First-principles data

rock-salt strontium monoselenide by DFT (r2SCAN) → lattice parameter a 6.276 Å; vs lab value: a = 6.246 Å (rock salt)
MnAl2O4 spinel (Fd-3m) by vdW-DF3-opt2 → site-resolved spin magnetic moment of Mn 3.84 Bohr magnetons; vs lab value: ordered moment = 3.3 μB (spinel, for Mn, neutron diffraction)
demicheleite-(I) (BiSI) (Pnma) by hybrid DFT (HSE06) (remark: it relaxed far from the starting structure) → lattice parameter a 8.800 Å, lattice parameter b 4.173 Å, c-axis length 11.039 Å; vs lab value: a = 8.516, b = 4.176, c = 10.264 Å (powder, 300 K, synchrotron XRD, on the paper's own axes)
Sc3CrO6 (R-3) by BLYP → lattice parameter a 8.900 Å, c-axis length 10.370 Å; vs lab value: a = 8.82, c = 10.22 Å
C40 niobium disilicide by DFT (PBE) → cell volume per atom 14.7 Å^3/atom; vs lab value: volume = 14.60 Å³/atom (diffraction)
tetragonal thallium indium telluride (I4/mcm, No. 140) by BEEF-vdW → cell volume per atom 36.0 Å^3/atom; vs lab value: volume = 32.38 Å³/atom (diffraction)
niobium triselenide (NbSe<sub>3</sub>) (P2<sub>1</sub>/m, No. 11) by r2SCANh, Reuss's bound, as under hydrostatic pressure → B<sub>0</sub> 24 GPa
CaCl2-type calcium dibromide by HSEsol → formation energy per atom -2.23 eV atom⁻¹; vs lab value: formation enthalpy = -682.8 kJ/mol, or -2.359 eV/atom
CdSb-type zinc monoantimonide by r2SCAN+D3 → longitudinal sound speed 4.06 km s⁻¹, shear-wave speed 2.36 km s⁻¹, Debye temperature (Θ<sub>D</sub>) 270 K; vs lab value: longitudinal speed of sound = 3.91 km/s (at room temperature, from ultrasonic elastic constants), transverse speed of sound = 2.245 km/s (300 K, Hill average of the ultrasonic elastic constants of Balazyuk et al.), Debye temperature = 225 K (orthorhombic, 80 K)
RbPb<sub>2</sub>Cl<sub>5</sub> (P2<sub>1</sub>/c, No. 14), lattice parameters and atomic positions from r2SCAN+rVV10 by CAM-B3LYP → calculated E<sub>gap</sub> 7.37 eV; vs lab value: band gap = 4.83 eV (monoclinic)
rhombohedral tetraboron carbide by r2SCAN-L → lattice parameter a 5.635 Å, c-axis length 12.094 Å; vs lab value: a = 5.6, c = 12.07 Å
antimony arsenide (SbAs) (R3m, No. 160) by rVV10 → calculated E<sub>gap</sub> 0.00 eV; vs lab value: band gap = 0 eV (metallic, no gap)
V<sub>2</sub>CAs MAX phase by PBE0 → cell volume per atom 11.4 Å^3/atom
Bi4Si3O12 (I-43d) by RPBE → electronic part of the relative permittivity (ε<sub>el</sub>) 4.04
ferroelectric LiNbO3 (R3c) by rev-vdW-DF2 → cell volume per atom 10.7 Å^3/atom; vs lab value: volume = 10.62 Å³/atom (300 K, diffraction)
LiF (Fm-3m) by BLYP → elastic stiffness c33 102 GPa, elastic stiffness c44 60.7 GPa, elastic stiffness c66 60.7 GPa; vs lab value: C44 = 63 GPa (rock-salt, single crystal, 293 K)
molybdenum(III) bromide (MoBr<sub>3</sub>) (Pmmn, No. 59) by MS2 (remark: in its own antiferromagnetic order) → net magnetic moment μ 0.00 μB/atom
B1 silver monochloride by r2SCANh → electronic part of the relative permittivity (ε<sub>el</sub>) 4.22; vs lab value: electronic permittivity = 4 (square of refractive index)
yttrium manganate (YMnO<sub>3</sub>) (P6<sub>3</sub>cm, No. 185) by RPBE → formation energy per atom -2.54 eV atom⁻¹
zircon-type lutetium vanadate (I4<sub>1</sub>/amd, No. 141) by B3LYP → maximum Gamma-point phonon wavenumber with the LO-TO correction 970 cm⁻¹
zircon-type ytterbium(III) phosphate by RPBE → lattice parameter a 7.045 Å, c-axis length 6.091 Å; vs lab value: a = 6.824, c = 5.98 Å (zircon)
vacancy-ordered double perovskite cesium hexabromotellurate(IV), lattice parameters and atomic positions from r2SCAN+rVV10 by evGW0 → calculated E<sub>gap</sub> 3.53 eV; vs lab value: optical gap = 1.9 eV (powder, absorption edge)
L12 TaRh<sub>3</sub> by PBE+D3 → lattice parameter a 3.856 Å; vs lab value: a = 3.86 Å (L1_2)
delta-titanium(II) hydride (Fm-3m, No. 225) by MACE-MPA-0 (a learned potential that was trained on PBE), at its own relaxed structure and not DFT's → formation energy per atom -0.49 eV atom⁻¹; vs lab value: formation enthalpy = -144 kJ/mol (cubic, 298 K)
KBiSe<sub>2</sub> (R-3m, No. 166), lattice parameters and atomic positions from r2SCAN+rVV10 by HSE06 with spin-orbit coupling → calculated lowest direct bandgap 1.47 eV; vs lab value: KBiSe2 (alloy, Fm-3m): band gap = 0.84 eV (diffuse reflectance)
AlV4S8 (F-43m) by optB86b-vdW → site-resolved spin magnetic moment of V 0.44 Bohr magnetons
CePt2 (Fd-3m) by DFT (PBE) → site-resolved spin magnetic moment of Ce 0.78 Bohr magnetons
berthierite (FeSb<sub>2</sub>S<sub>4</sub>) by B3LYP → lattice parameter a 12.088 Å, lattice parameter b 3.807 Å, c-axis length 15.818 Å; vs lab value: a = 11.423, b = 3.765, c = 14.174 Å (diffraction, on the paper's own axes)
beta1-trinickel silicide by optB88-vdW → cell volume per atom 10.8 Å^3/atom
copper iron disulfide (CuFeS<sub>2</sub>) (I-42d, No. 122) by PBEsol, harmonic, on the crystal relaxed again in that (remark: without LO-TO splitting) → maximum zone-center phonon frequency (no LO-TO splitting) 389 cm⁻¹
MnWO4 (P2/c) by PBE+D3 (remark: D3 may have made this false; in its own antiferromagnetic order) → net magnetic moment μ 0.00 μB/atom
huanzalaite (magnesium wolframate) by B3LYP (remark: the highest of several in any direction) → wavenumber of the LO mode at the zone centre 921 cm⁻¹